| Compound | Space group | Method | Remark | Highest Γ-point phonon frequency [cm⁻¹] | experimental value |
|---|---|---|---|---|---|
| MoMn2P12 | No. 15 | r²SCAN | without LO-TO splitting | 530 | - |
| YGaSi | No. 74 | r²SCAN | without LO-TO splitting | 429 | - |
| C4H6AgN3 | No. 122 | r2SCAN+rVV10 | without LO-TO splitting | 3128 | - |
| Na2LiGaAs2 | Cmce | r²SCAN | without LO-TO splitting | 393 | - |
| Ba3Ta2O8 | R-3m | r²SCAN | has imaginary modes; without LO-TO splitting | 879 | - |
| A-site-ordered perovskite SrCu3Sn4O12 | - | r²SCAN | without LO-TO splitting | 677 | - |
| Pb5(PO4)3Br | No. 176 | r²SCAN | has imaginary modes; without LO-TO splitting | 1089 | - |
| Ca(BF4)2 | No. 12 | r2SCAN+rVV10 | has imaginary modes; without LO-TO splitting | 1059 | - |
| CaAgFeF6 | No. 102 | r2SCAN+U | without LO-TO splitting | 550 | - |
| CaGe2VO7 | No. 5 | r2SCAN+U | without LO-TO splitting | 873 | - |
| BiGeF5 | No. 1 | r²SCAN | without LO-TO splitting | 531 | - |
| wurtzite GaP | - | r²SCAN | without LO-TO splitting | 375 | GaP (zinc blende, F-43m): highest zone-centre phonon = 367 cm⁻¹ (Raman spectroscopy) |